{"formula": "PbZr3O8", "sg": "Cmmm", "xc": "PBEsol", "volume [Å³/atom]": 13}
{"formula": "sulvanite-type Cu3VSe4", "xc": "PET-OMat-S (machine-learned potential)", "volume [Å³/atom]": 22}
{"formula": "AlB2-type YB2", "xc": "MACE-MPA-0 (machine-learned potential)", "volume [Å³/atom]": 12, "measured": "volume 12.12 Å³/atom (diffraction)"}
{"formula": "cubic GeTe", "sg": "Fm-3m", "xc": "r2SCAN", "volume [Å³/atom]": 27, "measured": "volume 27.27 Å³/atom (diffraction)"}